| formula | symmetry | case | functional | volume per atom [Å³ per atom] | experimental value |
|---|---|---|---|---|---|
| AlAs | P4₂/mnm, tetragonal | - | HSE06 | 24.0 | AlAs (F-43m): volume 22.67 Å³/atom (diffraction) |
| L12 NbCo3 | Pm-3m | - | PBEsol | 11.5 | - |
| A15 Mo₃Ge | - | - | r2SCAN+rVV10 | 14.9 | - |
| Ti₂Pt₂CuPdAu₂ | P-4m2, tetragonal | 1 + 1 superlattice | SevenNet-l3i5 (machine-learned potential) | 15.7 | - |
| SrCaMgH₆ | P-3m1, trigonal | 2 + 2 superlattice | HSE06 | 11.2 | - |
| ordered ZnS₀.₂₅Se₀.₂₅Te₀.₅ | I-4, tetragonal | - | PET-MAD-S 1.6+D3(BJ) (machine-learned potential) | 24.1 | - |
| Cu₆InSn | P4/mmm, tetragonal | 1 + 1 superlattice | PBEsol | 13.7 | - |
| Sc₄SbAsS₂ | R-3m, rhombohedral | 2 + 2 superlattice | PET-OMat-S (machine-learned potential) | 20.3 | - |
| Ga₂RuIr | Fm-3m, cubic | - | PBEsol | 13.5 | - |
| ordered BaMo₀.₅W₀.₅O₄ | I-4, tetragonal | 1 + 1 superlattice | PBEsol | 16.5 | - |
| ordered ScAgCuIn₀.₅Ga₀.₅ | P-4m2, tetragonal | 3 + 3 superlattice | r2SCAN | 16.9 | - |
| M'-YTaO₄ | P2/c, monoclinic | - | r2SCAN | 12.3 | volume 12.25 Å³/atom (diffraction) |
| V₂InC | P6₃/mmc, hexagonal | - | r2SCAN | 13.3 | - |
| HfZr₃Ti₃In | P3m1, trigonal | 2 + 2 superlattice | r2SCAN | 20.7 | - |
| TaTiSi | P4/mbm, tetragonal | 1 + 1 superlattice | PET-MAD-S 1.6 (machine-learned potential) | 15.7 | - |
| LaIr₂AsSi | I4mm, tetragonal | - | r2SCAN+rVV10 | 17.9 | - |